First-principles data

Calculations on B1 scandium nitride with r²SCAN, at 300 K with vibrations yield a mean atomic volume at room temperature (r²SCAN, lattice vibrations included) of 11.50 Å³/atom. In the lab, it shows a volume of 11.39 Å³/atom (diffraction).
Calculations on CaCu5-type lanthanum pentanickel (P6/mmm, No. 191) with r²SCAN, at 300 K with vibrations yield a mean atomic volume at room temperature (r²SCAN, lattice vibrations included) of 14.14 Å³/atom. Experiment gives it a volume of 14.46 Å³/atom (diffraction).
With r²SCAN, at 300 K with vibrations, we obtain for monoclinic Ti<sub>2</sub>Si<sub>2</sub>O<sub>7</sub> (C2/m, No. 12) a mean atomic volume at room temperature (r²SCAN, lattice vibrations included) of 11.13 Å³/atom.
Calculations on τ-boride Co<sub>20</sub>Al<sub>3</sub>B<sub>6</sub> with r²SCAN, at 300 K with vibrations yield a mean atomic volume at room temperature (r²SCAN, lattice vibrations included) of 9.84 Å³/atom.
With r²SCAN, at 300 K with vibrations, we obtain for orthorhombic PbGa<sub>2</sub>O<sub>4</sub> (Ama2, No. 40) a mean atomic volume at room temperature (r²SCAN, lattice vibrations included) of 15.29 Å³/atom. Experiment gives it a volume of 15.07 Å³/atom (diffraction).
With r²SCAN+rVV10, at 300 K with vibrations, we obtain for NiAs-type titanium monoantimonide a mean atomic volume at room temperature (r²SCAN, lattice vibrations included) of 22.00 Å³/atom. Experimentally, it has a volume of 22.91 Å³/atom (diffraction).
Calculations on tetragonal manganese gallium selenide (I-42m, No. 121) with r²SCAN, at 300 K with vibrations yield a mean atomic volume at room temperature (r²SCAN, lattice vibrations included) of 25.16 Å³/atom. As measured, MnGa2Se4 (I-4) has a volume of 24.76 Å³/atom (diffraction).
Calculations on ordered inverse spinel magnesium orthotitanate with r²SCAN, at 300 K with vibrations yield a mean atomic volume at room temperature (r²SCAN, lattice vibrations included) of 10.85 Å³/atom.
Calculations on niobium gallium carbide MAX phase (P6<sub>3</sub>/mmc, No. 194) with r²SCAN, at 300 K with vibrations yield a mean atomic volume at room temperature (r²SCAN, lattice vibrations included) of 14.57 Å³/atom.
With r²SCAN, at 300 K with vibrations, we obtain for trigonal ZrAl<sub>4</sub>C<sub>4</sub> (P-3m1, No. 164) a mean atomic volume at room temperature (r²SCAN, lattice vibrations included) of 11.93 Å³/atom.
With r²SCAN+rVV10, at 300 K with vibrations, we obtain for trigonal BaMg<sub>2</sub>Bi<sub>2</sub> (P-3m1, No. 164) a mean atomic volume at room temperature (r²SCAN, lattice vibrations included) of 34.25 Å³/atom. In experiments on it, the volume is 33.63 Å³/atom (diffraction).
With r²SCAN, at 300 K with vibrations, we obtain for WC-type tantalum nitride a mean atomic volume at room temperature (r²SCAN, lattice vibrations included) of 10.84 Å³/atom. In experiments on TaN (P-6m2), the volume is 10.78 Å³/atom (diffraction).
Calculations on Heusler Co2ZrSn (Fm-3m) with r²SCAN, at 300 K with vibrations yield a mean atomic volume at room temperature (r²SCAN, lattice vibrations included) of 15.49 Å³/atom. In the lab, Co2ZrSn (Fm-3m) shows a volume of 15.13 Å³/atom (diffraction).
With r²SCAN, at 300 K with vibrations, we obtain for orthorhombic ordered Zr<sub>0.25</sub>Ti<sub>0.75</sub>N (Cmmm, No. 65) a mean atomic volume at room temperature (r²SCAN, lattice vibrations included) of 10.27 Å³/atom.
Calculations on orthorhombic CoPt<sub>3</sub>O<sub>6</sub> (Cmmm, No. 65) with r²SCAN, at 300 K with vibrations yield a mean atomic volume at room temperature (r²SCAN, lattice vibrations included) of 11.25 Å³/atom.
Calculations on orthorhombic Ca<sub>2</sub>ZrO<sub>4</sub> (Pbam, No. 55) with r²SCAN, at 300 K with vibrations yield a mean atomic volume at room temperature (r²SCAN, lattice vibrations included) of 13.41 Å³/atom.
Calculations on orthorhombic NiGe (Pnma) with r²SCAN, at 300 K with vibrations yield a mean atomic volume at room temperature (r²SCAN, lattice vibrations included) of 13.46 Å³/atom. When it is measured, the volume is 13.40 Å³/atom (diffraction).
With r²SCAN, at 300 K with vibrations, we obtain for A15 trimolybdenum silicide (Pm-3n, No. 223) a mean atomic volume at room temperature (r²SCAN, lattice vibrations included) of 14.66 Å³/atom. In experiments on Mo3Si (Pm-3n), the volume is 14.58 Å³/atom (diffraction).
With r²SCAN, at 300 K with vibrations, we obtain for tetragonal HfZr<sub>4</sub>N<sub>4</sub> (I4/m, No. 87) a mean atomic volume at room temperature (r²SCAN, lattice vibrations included) of 13.45 Å³/atom.
Calculations on Lu2IrGe2 (C2/m) with r²SCAN, at 300 K with vibrations yield a mean atomic volume at room temperature (r²SCAN, lattice vibrations included) of 19.71 Å³/atom.
Calculations on Fe2TiSi (Fm-3m) with r²SCAN, at 300 K with vibrations yield a mean atomic volume at room temperature (r²SCAN, lattice vibrations included) of 11.33 Å³/atom.
With r²SCAN, at 300 K with vibrations, we obtain for cubic Nb<sub>3</sub>Sb<sub>2</sub>Te<sub>5</sub> (I-43m, No. 217) a mean atomic volume at room temperature (r²SCAN, lattice vibrations included) of 24.40 Å³/atom.
With r²SCAN, at 300 K with vibrations, we obtain for hexagonal LiTa<sub>3</sub>B<sub>8</sub> (P6/mmm, No. 191) a mean atomic volume at room temperature (r²SCAN, lattice vibrations included) of 9.31 Å³/atom.
With r²SCAN+rVV10, at 300 K with vibrations, we obtain for La3AlO (Pm-3m) a mean atomic volume at room temperature (r²SCAN, lattice vibrations included) of 25.53 Å³/atom.